Cr2Ir (Fd-3m, no. 227); LDA (remark: without LO-TO splitting); top zone-centre optical mode 303 cm⁻¹
Ca2GeI6 (R-3m, no. 166); r²SCAN+D3(BJ) (remark: without LO-TO splitting); top zone-centre optical mode 238 cm⁻¹
Zr2RuPd (Fm-3m, no. 225); MS2; N(E) within ~0.2 eV of E_F 0.805 states/eV per atom; Fermi velocity averaged over the Fermi surface 4.410 10⁵ m/s
Ge7Si3 (R3m); optB86b-vdW (remark: doubtful: it includes the strain energy of another functional's geometry); formation energy 0.03 eV/atom
Hf3Te2 (I4/mmm); HSE06+D3(BJ) (remark: without LO-TO splitting); top zone-centre optical mode 180 cm⁻¹
Mo4S3SeTe4 (P3m1), -1.6% biaxial strain in the (0001) plane; r²SCAN+rVV10; V/N 21.3 Å^3/atom
zirconium monosulfide (ZrS) (P4/nmm, no. 129); optB88-vdW; V/N 18.2 Å^3/atom [observed: volume 19.88 Å³/atom (diffraction)]
Na3LiCl4 (Imm2); PBEsol; hole effective mass (harmonic mean over directions) 1.328 m_e; arithmetic mean of the Voigt and Reuss shear moduli 5.74 GPa; VRH-averaged elastic modulus E 15.81 GPa; maximum zone-centre phonon frequency ω_max of the modelled cell 289.7 cm⁻¹; energy relative to the composition-weighted average of LiCl and NaCl in their P63/mmc forms 18.38 meV/atom; ν (Hill average) 0.377
MgTiCuZn (F-43m, no. 216); PBEsol; compression modulus 103 GPa
ZrHf2Se4Te2 (P3m1); r²SCAN+rVV10+SOC; N(E) within ~0.2 eV of E_F 0.164 states/eV per atom
ordered Cd0.5Hg0.5Se0.25S0.5Te0.25 (Pm, no. 6), uniaxial strain ∥ [010]: +1%; r2SCAN; energy difference ΔE with respect to the unstrained lattice 0.382 meV/atom; stress along the uniaxial loading direction (positive for tension) 0.425 GPa
Lu3Zr (Pm-3m, no. 221); WC; N(E) within ~0.2 eV of E_F 1.442 states/eV per atom